[PBEsol] RhAl5 in P4/mmm: density of states within about 0.2 eV of the Fermi level = 0.357 states/eV per atom
[HSEsol] Ru3CoAl4 in I4/mmm: density of states within about 0.2 eV of the Fermi level = 0.384 states/eV per atom
[r2SCAN+SOC] CuTi2Sb3 in P-4m2: density of states within about 0.2 eV of the Fermi level = 0.709 states/eV per atom
[PBEsol] ScIr2Hf in Fm-3m: density of states within about 0.2 eV of the Fermi level = 0.775 states/eV per atom, mean Fermi velocity = 4.918 10⁵ m/s
[PBEsol] Rh2Cu3Pt3 in C222, keeping the Rh2Ir3Pt3 lattice: density of states within about 0.2 eV of the Fermi level = 1.337 states/eV per atom
[optPBE-vdW] MoCr4In in F-43m, on the lattice of MoCr4Al: density of states within about 0.2 eV of the Fermi level = 0.686 states/eV per atom
[rev-vdW-DF2] KMnAs in P4/nmm (remark: not the ground state): density of states within about 0.2 eV of the Fermi level = 0.729 states/eV per atom, spin polarisation near the Fermi level = -30.79 %, largest spin moment on one atom = 1.911 μB; vs measured: ordered moment = 4.03 μB (for Mn, at 14 K, by neutron diffraction)
[PBEsol] Tl2WF6 in P-3m1, keeping the Tl2CrF6 lattice: density of states within about 0.2 eV of the Fermi level = 1.690 states/eV per atom, elastic constant C11 = 42.12 GPa, elastic constant C12 = 67.29 GPa, elastic constant C13 = 37.64 GPa, elastic constant C33 = 41.99 GPa, elastic constant C44 = -10.94 GPa
[SCAN+rVV10] Ni8Cd in I4/mmm: density of states within about 0.2 eV of the Fermi level = 1.168 states/eV per atom, spin polarisation near the Fermi level = -72.86 %, largest spin moment on one atom = 0.726 μB
[LDA+SOC] YbPd2Pt in P4/mmm (remark: doubtful: the average over energy may be far from the value at the Fermi level itself, and can even change the other way): density of states within about 0.2 eV of the Fermi level = 4.386 states/eV per atom
[r2SCAN] Pd2NiSn4 in R-3m, +1.5% strain applied along the [1-100] axis: density of states within about 0.2 eV of the Fermi level = 0.351 states/eV per atom, energy relative to the unstrained cell = 1.067 meV/atom, uniaxial stress, positive in tension = 1.160 GPa
[r2SCAN] Fe3Pt4Si in I4/mmm: density of states within about 0.2 eV of the Fermi level = 0.578 states/eV per atom, spin polarisation near the Fermi level = -58.90 %, shear modulus (Hill average) = 68.68 GPa, Young's modulus (Hill average) = 186.5 GPa, elastic constant C11 = 278.0 GPa, elastic constant C12 = 224.3 GPa